Simulation summary

NaScTe2 (space group P-3m1) by r²SCAN => mean atomic volume 29.1 Å³/atom
BaBiO3 (space group P-1) by r²SCAN => mean atomic volume 16.6 Å³/atom [experimental value: BaBiO3 (C2/m): volume 16.42 Å³/atom (diffraction)]
Sn7C (space group P-43m) by PET-OMAD-S (machine-learned potential) => mean atomic volume 29.0 Å³/atom
CrS (space group P63/mmc) by HSEsol (remark: not the ground state; doubtful) => mean atomic volume 16.2 Å³/atom [experimental value: volume 14.81 Å³/atom (diffraction)]
Mg2Y2LuIn (space group P-3m1), (0001) plane strained biaxially by +0.75% by rev-vdW-DF2 => mean atomic volume 26.4 Å³/atom
In7As2P5 (space group R3m) by PBEsol => mean atomic volume 26.2 Å³/atom
EuRuIrGe2 (space group F222) by MACE-MPA-0 (machine-learned potential) => mean atomic volume 19.1 Å³/atom
Mg2BeHgZn2Te4S2 (space group P1) by PET-OMAD-S (machine-learned potential) => mean atomic volume 26.0 Å³/atom